Calculated properties

AgCuAl2S4 (I-42m, #121) | DFT (r2SCAN) | r2SCAN-BTE κl ∥ a at 300 K: 4.16 W/(m·K) | BTE-calculated b-direction phonon thermal conductivity κph at 300 K in r2SCAN: 4.16 W/(m·K) | lattice thermal conductivity along [001] at 300 K obtained by solving the BTE with r2SCAN force constants: 1.99 W/(m·K) | thermal-conductivity-weighted median phonon mean free path at 300 K from r2SCAN BTE calculations: 18.4 nm | isotope-pure κph at T = 300 K, averaged over directions (BTE, r2SCAN): 3.45 W/(m·K) | τ_4ph⁻¹/τ_tot⁻¹ for heat-carrying modes (r2SCAN-BTE, T = 300 K): 18.9 %
Mg2FeO4 (Cmmm, #65) | r²SCAN+U | modulus of rigidity: 93 GPa | elastic modulus: 228 GPa
CaBi2Ta2O9 (I4/mmm, #139) | r²SCAN+rVV10 | atomic volume: 13.1 A^3/atom; vs measured: CaBi2Ta2O9 (Cmc21): volume 13.21 Å³/atom (diffraction)
LaZrIr (P4/nmm) | DFT (r2SCAN) | formation energy per atom: -0.76 eV/atom
SrTiTeO6 (P312) | DFT (r2SCAN) | r2SCAN-BTE κl ∥ a at 300 K: 6.88 W/(m·K) | BTE-calculated b-direction phonon thermal conductivity κph at 300 K in r2SCAN: 6.88 W/(m·K) | lattice thermal conductivity along [001] at 300 K obtained by solving the BTE with r2SCAN force constants: 4.02 W/(m·K) | thermal-conductivity-weighted median phonon mean free path at 300 K from r2SCAN BTE calculations: 27.4 nm | isotope-pure κph at T = 300 K, averaged over directions (BTE, r2SCAN): 5.97 W/(m·K) | τ_4ph⁻¹/τ_tot⁻¹ for heat-carrying modes (r2SCAN-BTE, T = 300 K): 5.5 %
V3Re (Fm-3m, #225), (211) surface | DFT (r2SCAN) | E_vac − EF: 4.11 eV
Al5As3Se2S (Pmm2), carriers: both | PBEsol, with HSE06's band energies | μ_amb: 110 cm² V⁻¹ s⁻¹
TiRhAs (Pnma) | DFT-PBEsol | formation energy per atom: -0.94 eV/atom
Ti5CN4 (R-3m, #166) | DFT (r2SCAN) | magnetic moment per atom: 0.00 μB/atom
PtGe2 (Pnnm) | DFT (r2SCAN) | intermediate principal plasma energy normalized to the largest: 0.75 | solar-weighted absorptance of a planar surface: 50 % | luminous transmittance in daylight (10 nm film): 28 % | negative of the ratio of the real to the imaginary part of the permittivity at 633 nm: 0.00 | R(633 nm): 41 % | 633 nm reflectivity contrast between light polarizations: 11 points
CsTlTe5 (Cmcm) | hybrid DFT (HSE06) | calculated energy band gap: 0.70 eV
TaSn2 (Fddd, #70) | DFT (r2SCAN) | modulus of rigidity: 53 GPa | elastic modulus: 137 GPa
K2S (Fm-3m, #225) | r²SCAN+rVV10 | modulus of rigidity: 10 GPa | elastic modulus: 25 GPa
Cu2CdSiTeS3 (Cm), (001) surface | DFT (r2SCAN) | γ_surf: 0.31 J/m2
Tb2CoGa8 (P4/mmm, #123) | DFT-PBEsol | modulus of rigidity: 55 GPa | elastic modulus: 137 GPa
Ca2As (R-3m, #166), spin-orbit: if heavy | DFT (r2SCAN) | ρph(300 K) along the most conductive axis: 108.87 μΩ-cm | resistivity anisotropy ρ_max/ρ_min: 2.15 | Ziman resistivity ρe-ph at T = 77 K (r²SCAN plus SOC correction, if any): 29.71 μΩ-cm | relative increase in electron-phonon resistivity with temperature at 300 K in r²SCAN (spin-orbit correction included, if any): 0.341 % per K | electron Drude lifetime τD at T = 300 K from r2SCAN, with spin–orbit correction if any: 6.9 fs | Drude plasma energy at the r2SCAN level, with any correction for the spin-orbit interaction: 2.32 eV
Mg3BN3 (P63/mmc), (11-20) surface | DFT (r2SCAN) | γ_surf: 1.20 J/m2
Zn3SeS2 (Cc, #9) | phonons at Γ and the response to a field (r²SCAN) | static permittivity entered in the AMSET transport calculation: 8.9 | effective polar optical phonon energy: 38 meV
BiIn4Te3 (R-3m, #166) | r²SCAN+rVV10 | modulus of rigidity: 21 GPa | elastic modulus: 55 GPa
β-AuSe (C2/m) | r²SCAN+rVV10 | thermal-conductivity-weighted median phonon mean free path at 300 K from r2SCAN BTE calculations: 33.0 nm | τ_4ph⁻¹/τ_tot⁻¹ for heat-carrying modes (r2SCAN-BTE, T = 300 K): 12.0 %
Sc4PdZn3 (P4/mmm, #123) | DFT (r2SCAN) | electrical resistivity due to phonon scattering at 300 K in the direction of highest conductivity (r²SCAN plus any spin-orbit coupling correction): 22.84 μΩ-cm
HfTa2AlC2 (P63/mmc, #194) | DFT (r2SCAN) | magnetic moment per atom: 0.00 μB/atom
ZnBe3Te4 (P-43m, #215) | strained cells' levels (r²SCAN, without spin-orbit coupling) | deformation potential Ξ of the conduction band: 0.6 eV
Ho2CF2 (P-3m1, #164), (0001) surface | r²SCAN+rVV10 | γ_surf: 0.57 J/m2
LiSc5Cd6 (Immm, #71) | DFT (r2SCAN) | λ⟨ω²⟩ (r2SCAN, with any SOC correction): 93 meV² | ω_log (r2SCAN, with any SOC correction): 11.7 meV
LiAlTe2 (I-42d) | r²SCAN's bands fitted to HSE06's (with spin-orbit coupling) | band gap used in the calculation (HSE06 with spin-orbit coupling): 2.70 eV
Ruddlesden-Popper Sr2TiO4 (I4/mmm) | r²SCAN+rVV10 | magnetic moment per atom: 0.00 μB/atom
β-WB (Cmcm), (010) surface | r²SCAN+rVV10 | γ_surf: 3.00 J/m2
tetragonal BiOCl (P4/nmm) | HSE06+D3 | calculated energy band gap: 3.61 eV; vs measured: band gap 3.2 eV (indirect)
quaternary Heusler MnCoNiSn | DFT (r2SCAN) | maximum on-site magnetic moment: 3.79 μ_B | magnetic polarization J: 1.26 T | magnitude of the spin polarisation P at the Fermi energy: 40 % | energy change from FM to the most stable non-FM ordering: 103 meV per magnetic atom; vs measured: saturation moment per atom 1.2 μB (5 K, magnetisation isotherm to 50 kOe)
LaThN2 (R-3m, #166) | optB86b-vdW | formation energy per atom: -1.68 eV/atom
LiSi2N3 (Cmc21, #36) | G0W0 from r²SCAN | calculated smallest direct gap from G₀W₀, neglecting the electron–hole interaction: 7.89 eV